First-principles data

crystal & symmetry & lab value & theory & result \\
\hline
RbIF$_{4}$ & I4/mcm & - & HSE06 & calculated lowest direct bandgap 4.59 eV \\
SnCs$_{2}$Cl$_{4}$ & Aea2 & - & HSE06 & calculated lowest direct bandgap 3.54 eV \\
Cd4OF6 & P42/nmc & - & r2SCAN & calculated lowest direct bandgap 2.52 eV \\
PbIF & P4/nmm & - & HSE06 & calculated lowest direct bandgap 2.63 eV \\
Li2Mg3F8 & C2/m & - & r2SCAN & calculated lowest direct bandgap 8.07 eV \\
GaS & R-3m & GaS (3-layer polytype, R-3m): band gap 2.55 eV (film, room-temperature photoluminescence); GaS (hexagonal (lamellar), P63/mmc): density 3.86 g/cm³ & HSE06+D3 & calculated lowest direct bandgap 2.58 eV; D$_{calc}$ 4.04 g/cm3; formation energy with respect to competing phases 6 meV/atom \\
InCl3 & C2/m & - & r²SCAN+rVV10 & calculated lowest direct bandgap 4.16 eV \\
AlZnLiF$_{6}$ & P-31c & - & HSE06 & calculated lowest direct bandgap 8.60 eV \\
defect chalcopyrite HgGa2Te4 & I-4 & - & HSE06 & calculated lowest direct bandgap 1.53 eV \\
Ca$_{11}$Te$_{9}$Cl$_{4}$ & R-3m & - & HSE06 & calculated lowest direct bandgap 3.67 eV \\
Ti$_{3}$PbO$_{8}$ & P-42$_{1}$m & - & HSE06 & calculated lowest direct bandgap 2.79 eV \\
InBiSr$_{2}$O$_{6}$ & R-3 & - & HSE06 & calculated lowest direct bandgap 2.06 eV \\
BeHg$_{2}$F$_{6}$ & C2/c & - & HSE06 & calculated lowest direct bandgap 3.72 eV \\
RhCuO$_{2}$ & P6$_{3}$/mmc & - & HSE06 & calculated lowest direct bandgap 3.00 eV \\
CuLi$_{2}$I$_{3}$ & Imm2 & - & HSE06 & calculated lowest direct bandgap 4.02 eV \\
Nb$_{2}$O$_{4}$BrCl & P-1 & - & HSE06 & calculated lowest direct bandgap 2.73 eV \\
LuSI & R-3m & - & HSE06 & calculated lowest direct bandgap 3.96 eV \\
VNaTeO$_{6}$ & P3 & - & r²SCAN+U & calculated lowest direct bandgap 2.20 eV \\
ordered MgTe$_{0.75}$Se$_{0.25}$ & P-4m2 & - & HSE06 & calculated lowest direct bandgap 3.06 eV \\
Rb3AlS3 & C2/m & - & HSE06 & calculated lowest direct bandgap 3.79 eV \\
gahnite (zinc aluminate) & - & - & HSE06 & calculated lowest direct bandgap 5.99 eV \\
layered perovskite Ti$_{3}$La$_{2}$K$_{2}$O$_{10}$ & - & - & HSE06 & calculated lowest direct bandgap 3.76 eV \\
GdNa$_{5}$O$_{4}$ & Pmmn & - & r2SCAN & calculated lowest direct bandgap 2.81 eV \\
Ba$_{2}$OSe & P4/nmm & - & HSE06 & calculated lowest direct bandgap 3.07 eV \\
PdNiO$_{4}$ & P2/c & - & HSE06 & calculated lowest direct bandgap 2.62 eV \\
NaAs$_{4}$O$_{6}$I & P6/mmm & - & HSE06 & calculated lowest direct bandgap 4.16 eV \\
Be$_{2}$CaN$_{2}$ & I4/mcm & - & HSE06 & calculated lowest direct bandgap 3.83 eV \\
AlGaPS & P-3m1 & - & HSE06 & calculated lowest direct bandgap 2.12 eV \\
SnSrS$_{3}$ & Pnma & - & HSE06 & calculated lowest direct bandgap 1.92 eV \\
Rb$_{2}$PbSe$_{2}$O$_{6}$ & R-3m & - & HSE06 & calculated lowest direct bandgap 4.76 eV \\
4H-Ge & P63/mmc & - & HSE06 & calculated lowest direct bandgap 0.61 eV \\
AgLaTe$_{2}$ & P3m1 & - & HSE06 & calculated lowest direct bandgap 2.38 eV \\